| Crystal | Symmetry | Case | Theory | Remark | Result | expt. |
|---|---|---|---|---|---|---|
| KVBr6 | F-43m, no. 216 | - | rSCAN | - | formation energy -1.17 eV per atom | - |
| MgNiPI | Pmm2, no. 25 | - | r²SCAN | - | theoretical density 4.120 g/cc; average nearest-neighbour interatomic distance 2.367 angstrom; lattice constant a 3.757 angstrom; b lattice parameter 4.275 angstrom; c-axis length 6.045 angstrom; mean Ni-site bond distance (CN = 2) 2.171 angstrom | - |
| LaBiH2I4 | C2/m | - | vdW-DF-C09 | - | CBM effective mass 0.52 m_0 | - |
| ZnGaAlSe4 | I-4 | - | GGA-PBEsol | - | volume per atom 23.5 Å3/atom | - |
| Al2SiO5 | Pnnm, no. 58 | under 16 GPa | r²SCAN | - | CBM effective mass 0.50 m_0 | - |
| Cu2Sb2O2SSe | P4mm, no. 99 | - | r2SCAN+D3(BJ) | - | theoretical density 6.904 g/cc; average nearest-neighbour interatomic distance 2.307 angstrom; lattice constant a 3.763 angstrom; c-axis length 8.724 angstrom; mean Sb-site bond distance (CN = 4) 2.243 angstrom | - |
| epsilon-Ti2N | - | - | GGA-PBEsol | - | density of states within about 0.2 eV of the Fermi energy 0.477 states/eV per atom | - |
| dolomite (CaMgC2O6) | - | uniaxial strain ε = +0.8% along [11-20] | GGA-PBEsol | - | volume per atom 10.6 Å3/atom | unstrained CaMgC2O6 (R-3): volume 10.65 Å³/atom (diffraction) |
| MgCd2Sn2Se5 | R-3m | - | SevenNet-l3i5 (machine-learned potential) | - | incompressibility 57 GPa | - |
| NiAlAsSe | R3m, no. 160 | - | GGA-PBEsol | - | density of states within about 0.2 eV of the Fermi energy 0.695 states/eV per atom; Fermi-surface average of vF 4.158 10⁵ m/s | - |
| Ga3AlNBi3 | Pmm2 | - | r²SCAN | - | theoretical density 7.238 g/cc; average nearest-neighbour interatomic distance 2.483 angstrom; lattice constant a 3.381 angstrom; b lattice parameter 4.466 angstrom; c-axis length 13.32 angstrom; mean N-site bond distance (CN = 4) 2.068 angstrom | - |
| In3GaTe3Se | Cm, no. 8 | - | PET-OMAD-S (machine-learned potential) | - | modulus of rigidity (Hill average) 18.22 GPa; Young's modulus (Voigt–Reuss–Hill average) 48.34 GPa; polycrystalline Poisson's ratio ν (Hill average) 0.326; longitudinal acoustic velocity (polycrystalline average) 3.228 km s⁻¹; aggregate shear-wave velocity VS 1.639 km s⁻¹; θD from elastic constants 182.7 K | - |
| Ba2Zn2Se3S | C2/m | - | PBEsol+D3(BJ) | doubtful: it includes the strain energy of another functional's geometry | ΔE relative to the Pm configuration 1.163 meV/atom | - |
| Ba6Bi3N2 | I4/mmm, no. 139 | - | r2SCAN+rVV10 | - | density of states within about 0.4 eV of the Fermi energy 1.161 states/eV per atom | - |
| C6H4S4 | P21/c, no. 14 | under 6 GPa | r2SCAN+D3(BJ)-ATM | - | calculated lowest direct band-gap energy E_dir 0.893 eV | - |
| Pb4SnSe3Te2 | I4mm, no. 107 | - | MS2 | - | calculated lowest direct band-gap energy E_dir 0.421 eV | - |
| Sc3As2S | P-3m1, no. 164 | - | LDA | - | calculated band-gap energy 0.00 eV | - |
| NbW4S9Te | R3m, no. 160 | - | rev-vdW-DF2 | - | volume per atom 18.7 Å3/atom | - |
| ZrS3 | Cmcm, no. 63 | +1.5% strain along the [001] axis, no transverse cell relaxation | EV93 | - | CBM effective mass 0.84 m_0 | - |
| ZnMoO4 | C2/c, no. 15 | - | LDA | - | calculated lowest direct band-gap energy E_dir 2.680 eV | ZnMoO4 (wolframite, P2/c): band gap 3.22 eV |
| ferroelectric orthorhombic ZrO2 | - | under biaxial strain of -1.5% in the (010) plane | HSE | - | lattice constant a 5.190 angstrom; b lattice parameter 5.114 angstrom; c-axis length 5.010 angstrom; theoretical density 6.156 g/cc; average nearest-neighbour interatomic distance 2.066 angstrom; shortest O–X distance (X in the first shell) 2.040 angstrom | ZrO2 (Pca21): a = 5.26, b = 5.068, c = 5.077 Å (diffraction, on the paper's own axes); unstrained ZrO2 (phase not stated): density 5.89 g/cm³ |
| Ba2Cd4Si3GeO14 | Pm | - | MACE-MPA-0 (machine-learned potential) | - | modulus of rigidity (Hill average) 18.92 GPa; Young's modulus (Voigt–Reuss–Hill average) 52.01 GPa; polycrystalline Poisson's ratio ν (Hill average) 0.374; longitudinal acoustic velocity (polycrystalline average) 4.553 km s⁻¹; aggregate shear-wave velocity VS 2.039 km s⁻¹; θD from elastic constants 267.4 K | - |
| Fe2CoNi | P4/mmm, no. 123 | under biaxial strain of -1.5% in the (110) plane | GGA-PBEsol | - | volume per atom 10.8 Å3/atom | - |
| MnNi2Al | P4/mmm, no. 123 | - | r²SCAN | - | density of states within about 0.2 eV of the Fermi energy 0.339 states/eV per atom; Fermi-surface average of vF 5.868 10⁵ m/s; spin polarization near the Fermi level -15.28 %; modulus of rigidity (Hill average) 87.43 GPa; Young's modulus (Voigt–Reuss–Hill average) 223.4 GPa; maximum atom-resolved spin moment 3.719 Bohr magnetons | - |
| Hg3GeO4 | P1, no. 1 | under biaxial strain of +0.75% in the (100) plane | LDA | - | CBM effective mass 0.61 m_0 | - |
| C8H2Cl4O4 | C2/m | - | vdW-DF2 | doubtful: it includes the strain energy of another functional's geometry | formation energy -0.61 eV per atom | - |
| Gd3Al5O12 garnet | - | - | r²SCAN | - | incompressibility 185 GPa | - |
| ordered SrSe0.25Te0.75 | Cmmm, no. 65 | uniaxial strain ε = -1.2% along [100] | GGA-PBEsol | - | hole conductivity effective mass (directional harmonic mean) 0.342 m_0; elastic strain energy 0.750 meV/atom; longitudinal stress in uniaxial tension (+) or compression (−) -0.601 GPa | - |
| CoPt | P4/nmm, no. 129 | - | HSE | - | calculated band-gap energy 0.00 eV | CoPt (phase not stated): band gap 0 eV (metallic, no gap) |
| CaSbO3 | R-3, no. 148 | - | HLE17 | - | threshold energy for strong absorption (10 per micrometer) 2.441 eV; reflectance (589 nm) 19.73 %; index of refraction at 589 nm 2.598; extinction coefficient κ (λ = 589 nm) 0.002; index of refraction at 193 nm 2.072; extinction coefficient κ (λ = 193 nm) 1.039 | - |
| In2Al2BP5 | Cm, no. 8 | under biaxial strain of -2.4% in the (010) plane | GW (G0W0@r2SCAN) | - | calculated band-gap energy 1.41 eV | - |
| Fe6CSi2 | P-62m, no. 189 | ferromagnetic configuration | GGA-PBEsol | - | calculated band-gap energy 0.00 eV | - |